First-principles data

With PET-MAD-S 1.6 (machine-learned potential), we obtain for trigonal Al1 Ga3 In2 N6 [P3m1, trigonal] (+0.8% biaxial strain parallel to (11-20)) a volume per atom of 12.7 Å3/atom. Measurements on unstrained TiCu (P4/nmm) find a volume of 14.22 Å³/atom (diffraction). With EAM (force field), we obtain for gamma-TiCu (-0.75% biaxial strain parallel to (110)) a volume per atom of 14.7 Å3/atom.